First-principles data

When L12 triiron aluminide is calculated with EAM (force field), the atomic volume is 13 A^3/atom.

When RbKMnF4 (space group I4mm) (+3% biaxial strain in the (100) plane) is calculated with DFT (LDA), the average electron effective mass is 0.49 mₑ.

When tetragonal Hf1 O8 Ti1 Zr2 (space group P-42m) (at p = 2.5 GPa) is calculated with PET-OMAD-S (machine-learned potential), the atomic volume is 11 A^3/atom.

When CuScSn2O6 (space group R3) is calculated with rigid-ion Morse (force field), the single-crystal elastic constant C44 is 72.52 GPa, the ν_VRH is 0.261, the longitudinal sound velocity v_l (polycrystalline) is 6.320 km/s, the speed of sound (shear waves, polycrystal) is 3.592 km/s and the Debye temperature derived from elastic moduli is 525.6 K.

When orthorhombic Hf1 O8 Si1 Sn2 (space group Cmmm) (under biaxial strain of +1.5% in the (001) plane) is calculated with revTPSS, the atomic volume is 11 A^3/atom.

We ran GLLB-SC on Zn2SSe (space group R3m) (+1.6% uniaxial strain along [0001]) and found that its computed VBM–CBM gap is 2.6 eV.

When trigonal Au6 K4 S5 (space group P31m) is calculated with PET-OMat-S (machine-learned potential) (remark: without LO-TO splitting), the top zone-centre optical mode is 346 cm⁻¹.

We ran MACE-MPA-0 (machine-learned potential) on tetragonal Co2 Ga1 Ti1 (space group P4/mmm) and found that its enthalpy of formation is -0.4 eV/atom. When Co2 Ga1 Ti1 (Fm-3m) is measured, the formation enthalpy is -217 kJ/mol (give or take 0.027, at 298 K, by direct synthesis calorimetry).

We ran DFT-PBEsol on trigonal Al2 As2 Ga1 P1 (space group P3m1) (under biaxial strain of -2.4% in the (0001) plane) and found that its unit-cell parameter a is 3.866 Å, its cell parameter along the c axis is 9.833 Å, its theoretical density is 3.973 g/cm³, its mean nearest-neighbor separation is 2.382 Å, its shortest P–neighbor distance in the first coordination shell is 2.357 Å and its largest P–ligand distance in the first coordination shell is 2.365 Å.

When w-boron nitride (under biaxial strain of -2.4% in the (0001) plane) is calculated with DFT-HSE06, the computed VBM–CBM gap is 6.4 eV. Experimentally, unstrained BN (hexagonal, P63/mmc) has a band gap of 6.4 eV (approximate).

When rhombohedral Al1 Cu2 Ru1 (space group R-3m) is calculated with PW91 (remark: doubtful: it includes the strain energy of another functional's geometry), the enthalpy of formation is -0.1 eV/atom.

When rhombohedral C3 Ge1 Si4 (space group R3m) is calculated with WC, the DOS near E_F (about ±0.2 eV) is 0.246 states/eV per atom.

We ran DFT-PBEsol on chalcopyrite zinc tin antimonide (under biaxial strain of +1.2% in the (001) plane) and found that its atomic volume is 31 A^3/atom.

We ran WC+SOC on a freestanding sheet of S1 Se1 Zr1 (+0.8% in-plane biaxial strain) and found that its average electron effective mass is 0.43 mₑ.

We ran DFT-PBE on RbK2Mn2F7 (space group I4/mmm) (+1.5% biaxial strain in the (001) plane) (remark: not the ground state; without LO-TO splitting) and found that its top zone-centre optical mode is 396 cm⁻¹.

When trigonal Ge1 Pb1 Sn2 (space group P3m1) (-3% uniaxial deformation along [0001]) is calculated with DFT-PBEsol, the average transverse strain is 0.914 %.